First-principles data

Crystal & Symmetry & Case & expt. & Functional & Remark & Result \\
\hline
orthorhombic AlBaSi & #62 & - & - & r2SCAN & - & nearest-neighbour Al–Si distance 2.51 Å; nearest-neighbour Ba–Si distance 3.39 Å \\
monoclinic W$_2$NdRbO$_8$ & #15 & - & - & r2SCAN & - & density of states effective mass for electrons 6.3 m_e; CB effective density of states at 300 K 4e+20 cm⁻³; splitting between the lowest and second-lowest conduction bands 0.08 eV; hole effective mass m$_p$* 6.0 m_e; valence band DOS mass 12 m_e; effective valence band density of states (300 K) 1e+21 cm⁻³ \\
orthorhombic WNaSbO$_6$ & #74 & antimony-121 Mössbauer spectra & - & r2SCAN & - & Sb Mössbauer isomer shift with respect to InSb 8.74 mm/s; signed quadrupole coupling constant (QCC) of Sb -1.14 mm/s; V$_{zz}$ at the Sb nucleus 2.60 ×10²¹ V/m²; EFG asymmetry (Sb) 0.26 \\
orthorhombic Y$_5$Si$_3$N$_9$ & #64 & - & - & r2SCAN shifted to the HSE06 gap & - & refractive index at 589 nm for light polarized along a 2.49; RI at 589 nm (along b) 2.57; refractive index n in the crystallographic c direction at λ = 589 nm 2.49 \\
Hf3Ni3PdAs4 & Pm & - & - & r2SCAN & - & mean net atomic charge of Hf from Bader analysis 1.69 e; mean net atomic charge of Ni from Bader analysis -0.20 e; mean net atomic charge of Pd from Bader analysis -0.61 e; mean net atomic charge of As from Bader analysis -0.96 e \\
CaBiCr2O6 & Pmn21 & - & - & r2SCAN+U & - & Cr-projected spin moment magnitude from a calculation with spin-orbit coupling 2.24 Bohr magnetons; spin contribution to the total magnetic moment with SOC 4.99 μB per formula unit \\
C3H5F5N2O2V2 & P21 & - & volume = 10.64 Å³/atom (93 K, diffraction) & r2SCAN+rVV10 & - & atomic volume 10.2 Å³/atom \\
tetragonal lead(II) hydride & #129 & - & - & r2SCAN+rVV10 & - & Fermi-level DOS including spin-orbit effects 0.12 per eV per atom \\
monoclinic Tl$_2$H$_2$S & #12 & - & - & r2SCAN+rVV10 & - & electron effective mass at 6° from the a axis 0.20 m_e; electron effective mass along the b axis 0.37 m_e; m$_e$* at 6° from the ab-plane normal 1.0 m_e \\
rhombohedral In$_6$CdCl$_8$ & #148 & - & - & r2SCAN+rVV10 & - & valence-band hole effective mass within the ab plane 1.5 m_e; effective mass of holes in the c direction 3.2 m_e \\
monoclinic C$_{19}$H$_{10}$ClNO$_4$ & #9 & - & - & r2SCAN+rVV10 shifted to the HSE06 gap & - & RI at 589 nm (along b) 2.09; index of refraction at 40° to the a-axis for a wavelength of 589 nm 2.30; n(589 nm) at 21° from c 2.72 \\
tetragonal IrNiSrB$_2$ & #119 & - & - & r2SCAN & - & plasma frequency 3.78 eV; RMS Fermi velocity 4.92 ×10⁵ m/s; resistivity–mean free path product (ρλ) 17.9 ×10⁻¹⁶ Ω m²; minimum plasma frequency 3.47 eV; largest principal plasma frequency 4.33 eV; resistivity–mean free path product along the best axis 13.1 ×10⁻¹⁶ Ω m² \\
rhombohedral Y$_4$P$_2$Se & #166 & - & - & r2SCAN+rVV10 & - & theoretical band gap E$_g$ 0.00 eV \\
triclinic C$_{30}$H$_{32}$N$_2$O$_2$S$_2$Si$_2$ & #2 & - & - & r2SCAN+rVV10 & - & bulk modulus B$_0$ 11 GPa \\
tetragonal Sn$_2$Cu$_6$Sr & #123 & - & - & r2SCAN & - & width of the hyperbolic region 0.00 eV; mean ε2 over 800–2500 nm (interband only, no Drude term) 33 \\
Zr12CuIn3 & P4/mmm & - & - & r2SCAN & - & nearest-neighbour Zr–Cu distance 3.03 Å; shortest Zr–Zr distance 3.03 Å; nearest-neighbour Zr–In distance 3.14 Å \\
monoclinic Au$_3$FeO$_6$ & #12 & - & - & r2SCAN+U & - & V$_{zz}$ at the Fe nucleus 3.86 ×10²¹ V/m²; EFG asymmetry (Fe) 0.90 \\
Ag2MgGaS4 & I-4 & - & - & r2SCAN & - & density of states at the Fermi level 0.75 per eV per atom \\
tetragonal GaPd$_3$La$_2$Si$_4$ & #115 & - & - & r2SCAN & - & ρ × λ (worst axis) 46.8 ×10⁻¹⁶ Ω m² \\
rhombohedral SnTiMg$_2$O$_6$ & #146 & - & - & r2SCAN shifted to the HSE06 gap & - & lowest photon energy with direct absorption coefficient α$_{dir}$ ≥ 1 μm⁻¹ 5.06 eV; theoretical absorption onset energy minus bandgap 0.17 eV; lowest photon energy with direct absorption coefficient α$_{dir}$ ≥ 10 μm⁻¹ 5.24 eV; direct-transition absorption coefficient α(589 nm) 0.00 per μm; ideal solar cell efficiency for a 0.5 μm thick absorber with direct absorption only 0.0 % \\
tetragonal Bi$_2$ZnTi$_4$ & #140 & - & - & r2SCAN & - & shortest Zn–Zn distance 2.50 Å; nearest-neighbour Ti–Zn distance 2.69 Å; nearest-neighbour Ti–Bi distance 2.91 Å \\
PbAlCl5 & C2/c & - & - & r2SCAN+rVV10 & - & theoretical band gap E$_g$ 3.57 eV \\
triclinic FeCuI$_2$Br$_2$ & #1 & - & - & r2SCAN+U+rVV10 & - & hole effective mass m$_h$* at 23° to the [111] axis 3.1 m_e; hole effective mass m$_h$* at 19° to the [1$\bar{1}$0] axis 4.8 m_e; hole effective mass m$_h$* at 9° to the [11$\bar{1}$] axis 6.5 m_e \\
Ba2Pd4AgSb3 & P-4m2 & - & - & r2SCAN & - & real part ε$_1$ of the complex permittivity for 633 nm light -1.4; imaginary part of the dielectric function at 633 nm 11 \\
rhombohedral Al$_4$GaZn$_2$ & #166 & - & - & r2SCAN & metallic, and in good metals electrons carry most of the heat & B/G ratio 3.09; compressional wave velocity 5.14 km s⁻¹; shear-wave speed c$_s$ 2.44 km s⁻¹; mean sound speed 2.75 km s⁻¹; Θ$_D$ 327 K; theoretical minimum κ$_L$ 0.89 W/m-K \\
tetragonal ZnCdLiF$_6$ & #102 & - & - & r2SCAN & - & theoretical band gap E$_g$ 0.00 eV \\
CrF3 & Fd-3m & - & - & r2SCAN+U & - & atomic volume 16.4 Å³/atom \\
monoclinic Ru$_2$InSr$_6$O$_{12}$ & #12 & - & - & r2SCAN & - & Ru local moment 1.33 Bohr magnetons \\
monoclinic ZnBi$_4$O$_9$ & #13 & - & - & r2SCAN & - & m*$_h$,b 2.8 m_e; hole effective mass m$_h$* at 12° to the [101] axis 4.5 m_e; hole effective mass m$_h$* at 10° to the [10$\bar{1}$] axis 17 m_e \\
orthorhombic CuLaSrS$_3$ & #63 & - & - & r2SCAN & - & density of states effective mass for electrons 0.82 m_e; CB effective density of states at 300 K 1.9e+19 cm⁻³; splitting between the lowest and second-lowest conduction bands 0.38 eV; hole effective mass m$_p$* 2.1 m_e; valence band DOS mass 2.9 m_e; effective valence band density of states (300 K) 1.2e+20 cm⁻³ \\
tetragonal BiPd$_5$Sb & #123 & - & - & r2SCAN & - & plasma frequency 4.77 eV; RMS Fermi velocity 4.72 ×10⁵ m/s; resistivity–mean free path product (ρλ) 11.4 ×10⁻¹⁶ Ω m²; minimum plasma frequency 4.61 eV; largest principal plasma frequency 4.85 eV; resistivity–mean free path product along the best axis 10.5 ×10⁻¹⁶ Ω m² \\
triclinic Al$_3$Ca$_2$Sr$_7$O$_{12}$F$_3$ & #1 & - & - & r2SCAN & - & number of 3p electrons per aluminum atom in filled states 0.7; band center ε_3p − E$_{VBM}$ of occupied Al states -2.64 eV; number of 2p electrons per oxygen atom in filled states 5.3; band center ε_2p − E$_{VBM}$ of occupied O states -1.65 eV; number of 2p electrons per fluorine atom in filled states 5.8; band center ε_2p − E$_{VBM}$ of occupied F states -4.62 eV \\